Computed values

Q: What does r2SCAN give for monoclinic NbNi3 [No. 11]?
A: The average volume per atom is 12.1 Å³/atom.
Measurements on NbNi3 (Pmmn) find a volume of 12.32 Å³/atom (diffraction).

Task: estimate the r2SCAN result for monoclinic Mo5Re [No. 11].
Answer: shear modulus G 127 GPa and Young's modulus (Y) 333 GPa

Task: estimate the r2SCAN result for IrPd2Pb6 [I4/mcm].
Answer: formation energy from the elements -0.10 eV atom⁻¹

Task: estimate the r2SCAN result for hexagonal Ni6GeAs2 [No. 189].
Answer: net spin moment 0.00 μ_B/atom

Q: What does r2SCAN give for tetragonal Zr3Ni2Zn [No. 123]?
A: The formation energy from the elements is -0.30 eV atom⁻¹.

Task: estimate the r2SCAN result for tetragonal Rb2Mg2SbAs [No. 99].
Answer: density 3.67 g/cm³, energy relative to the most stable decomposition products 15 meV/atom and E_coh per atom 2.49 eV atom⁻¹

Task: estimate the vdW-DF-cx result for orthorhombic GdSI [No. 59].
Answer: average volume per atom 34.4 Å³/atom

Task: estimate the r2SCAN result for tetragonal Sr2CrWO8 [No. 82].
Answer: shear modulus G 34 GPa and Young's modulus (Y) 90 GPa

Q: What does PBEsol give for hexagonal Ti3Mo2GeC4 [No. 194]?
A: The shear modulus G is 142 GPa and the Young's modulus (Y) is 357 GPa.

Q: What does r2SCAN give for orthorhombic Ta2V3O12 [No. 60]?
A: The shear modulus G is 32 GPa and the Young's modulus (Y) is 85 GPa.

Q: What does a calculation of Ce³⁺'s light (r²SCAN+U ΔSCF and a learned potential's force constants) give for orthorhombic SrCaBN2Cl [No. 62]?
A: The Ce³⁺ emission bandwidth at room temperature (each of the two bands) is 343 meV.

Q: What does learned potential, on a structure that it relaxed and DFT didn't give for the (101) orthorhombic NbPt2 surface [No. 71]?
A: The MLIP adsorption energy of NH3 at the MLIP-relaxed geometry, without DFT relaxation is -1.41 eV.